- Cd2Hg2SeTe3 (space group P3m1, no. 156): DFT (r2SCAN) elastic stiffness coefficient c44 11.17 GPa, Hill-averaged Poisson ratio 0.359, polycrystalline longitudinal elastic wave velocity v_l 2.981 km/s, polycrystalline transverse sound velocity 1.397 km/s, Debye temperature from elastic constants 144.6 K
- Hg2CdSTe2 (space group I-4m2, no. 119), constrained to the Hg2ZnSTe2 lattice: hybrid DFT (HSE06) theoretical energy gap 0.67 eV
- Au2Mo2O7 (space group P-1, no. 2), constrained to the Ag2Mo2O7 lattice: DFT (PBEsol) (remark: doubtful) theoretical energy gap 0.70 eV
- TaNi2Al2Ge (space group I4/mmm, no. 139): HISS+SOC average volume per atom 13.1 A^3/atom
- Bi2CN2O2 (space group P-3m1, no. 164), +2.4% biaxial strain in (10-10), no Poisson relaxation: BEEF-vdW energy difference ΔE with respect to the unstrained lattice 11.12 meV atom⁻¹, average in-plane stress (σ_xx + σ_yy)/2 (tensile > 0) 4.601 GPa
- Rh2Pd2SbAs (space group P4mm, no. 99): DFT (PBEsol) density of states within about 0.2 eV of the Fermi energy 0.156 states/eV per atom
- L10 CoPt, (001) biaxial strain, ε = -2.25%: WC total magnetic moment per atom 1.07 μ_B/atom; vs experiment: unstrained CoPt (P4/mmm): net moment 1.2 μB/atom
- La2Li3AlPb4 (space group P-4m2, no. 115): PBEsol+D3 (remark: doubtful: it includes the strain energy of another functional's geometry) ΔE_f -0.50 eV per atom
- C8H6O4 (space group P-1), at 4 GPa: PET-OMAD-S+D3(BJ) (machine-learned potential) lowest optical phonon frequency at Γ (imaginary shown as negative) 89.66 cm-1
- CuInSn (space group P4mm): PET-OMAD-S (machine-learned potential) elastic stiffness coefficient c44 3.63 GPa, Hill-averaged Poisson ratio 0.459, polycrystalline longitudinal elastic wave velocity v_l 2.799 km/s, polycrystalline transverse sound velocity 0.770 km/s, Debye temperature from elastic constants 95.68 K
- PtAu4Cu3 (space group Pmmm, no. 47): DFT (r2SCAN) average volume per atom 15.1 A^3/atom
- wolframite-type ScTaO4 (space group P2/c), +2.4% uniaxial strain along [010], other dimensions held: DFT (PBEsol) (remark: doubtful) average electron effective mass 3.62 mₑ
- Ba4RuAu (space group C2/m): hybrid DFT (HSE06) ΔE_f -0.07 eV per atom
- SrCu2O2 (space group I41/amd), +3% biaxial strain in the (100) plane: MACE-MPA-0+D3(BJ) (machine-learned potential) average volume per atom 14.9 A^3/atom
- Rb2Ge2PAs (space group P3m1, no. 156): SOGGA11 ΔE_f -0.08 eV per atom
- MgCoAl4O8 (space group F-43m): HLE17 total magnetic moment per atom 0.21 μ_B/atom